{"formula": "LaYZn2Ga2", "sg": "P-3m1", "case": "on the lattice of SrYZn2Ga2", "xc": "MS1", "calculated Eg [eV]": 0.00}
{"formula": "NaAuS2", "sg": "Cmcm, #63", "xc": "r²SCAN", "formation energy per atom [eV per atom]": -0.57}
{"formula": "CdPb4S5", "sg": "I4/mmm, #139", "xc": "vdW-DF3-opt1", "me* [m₀]": 0.25}
{"formula": "C6H22Br4N2Sn", "sg": "P-1, #2", "case": "P = 4 GPa", "xc": "LDA", "hole effective mass (harmonic mean over directions) [m₀]": 2.038}
{"formula": "La2PbI2", "sg": "R-3m", "case": "+1% biaxial strain in the (001) plane, other dimensions held", "xc": "r²SCAN+rVV10", "me* [m₀]": 0.40}
{"formula": "cubic Laves phase CaPd2", "xc": "LDA", "calculated Eg [eV]": 0.00}
{"formula": "NaInSe2", "sg": "R-3m, #166", "case": "lattice fixed to that of NaInS2", "xc": "LDA (VWN)", "calculated direct gap Eg,dir [eV]": 1.200}
{"formula": "TaPt2Cu", "sg": "P4/mmm, #123", "xc": "PBEsol", "density of states within about 0.2 eV of the Fermi energy [states/eV per atom]": 0.555, "mean carrier speed at the Fermi energy [10⁵ m/s]": 5.246}
{"formula": "AsBi", "sg": "C2/m", "xc": "PBEsol", "mean atomic volume [Å³ per atom]": 27.6}
{"formula": "ordered CuIn0.5Al0.5S1.5Te0.25Se0.25", "sg": "P1, #1", "case": "P = 2 GPa", "xc": "HSE06", "calculated Eg [eV]": 1.92}
{"formula": "CoB", "sg": "I41/amd, #141", "case": "+0.5% isotropic strain within the (001) plane", "xc": "r²SCAN", "mean atomic volume [Å³ per atom]": 7.7, "experiment": "unstrained CoB (Pnma): volume = 7.86 Å³/atom (diffraction)"}
{"formula": "Co2Sb3", "sg": "R-3c, #167", "xc": "PET-OMat-S (machine-learned potential)", "remark": "without LO-TO splitting", "maximum zone-center phonon frequency (no LO-TO splitting) [1/cm]": 241}
{"formula": "Mn2RuGaN", "sg": "P4/mmm, #123", "xc": "PBEsol+DMFT", "highest long-lived on-site d-electron moment in the paramagnetic (PM) phase [Bohr magnetons]": 2.760, "maximum equal-time d-shell moment [Bohr magnetons]": 3.146}
{"formula": "ZrS3", "sg": "Cmcm", "case": "at 1.5 GPa", "xc": "optB86b-vdW", "me* [m₀]": 0.75}
{"formula": "C16H12N8S2", "sg": "P-1, #2", "xc": "rVV10", "formation energy per atom [eV per atom]": 0.03}
{"formula": "moncheite (PtTe2)", "case": "+2% (0001) biaxial strain, out-of-plane dimension fixed", "xc": "HSE06", "density of states within about 0.2 eV of the Fermi energy [states/eV per atom]": 0.313, "mean carrier speed at the Fermi energy [10⁵ m/s]": 5.326, "energy difference ΔE with respect to the unstrained lattice [meV per atom]": 12.96, "half-trace of the in-plane stress tensor (compression negative) [GPa]": 4.066}
{"formula": "Sr4Ti4O11", "sg": "Amm2", "xc": "PBEsol", "density of states within about 0.4 eV of the Fermi energy [states/eV per atom]": 0.284, "spin polarization near the Fermi level [%]": 11.34, "maximum local spin moment [Bohr magnetons]": 0.290}
{"formula": "Ti4O5", "sg": "I4/m, #87", "case": "-1% isotropic strain within the (001) plane", "xc": "GFN1-xTB (tight binding)", "mean atomic volume [Å³ per atom]": 9.9}
{"formula": "Li2MnCl4", "sg": "I-42m", "case": "spins 120° spiral", "xc": "HSE06", "net magnetic moment μ [μ_B/atom]": 0.00}
{"formula": "In3AsSb2", "sg": "P-3m1, #164", "case": "ordered P3m1 structure with 17% unlike-atom pairs", "xc": "PBEsol", "remark": "doubtful: a label or description may not fit the structure that was computed", "formation energy per atom [eV per atom]": -0.01}
{"formula": "stannite Cu2CdGeSe4", "sg": "I-42m, #121", "case": "-3% isotropic strain within the (100) plane", "xc": "SOGGA", "mean atomic volume [Å³ per atom]": 21.9}
{"formula": "HfV2C2", "sg": "R-3m, #166", "xc": "MACE-MPA-0 (machine-learned potential)", "formation energy per atom [eV per atom]": -0.57}
{"formula": "NbIr2Al5", "sg": "I4/mmm, #139", "xc": "HSE06", "lowest zone-center optical phonon frequency (negative if imaginary) [1/cm]": 116.8}
{"formula": "Be2ZnCd2SSe4", "sg": "Cm, #8", "case": "ordered Cm structure with 67% unlike-atom pairs", "xc": "PBEsol0", "remark": "doubtful: it includes the strain energy of another functional's geometry", "total energy minus that of the Cm configuration in which 42% of pairs are unlike [meV per atom]": -4.351}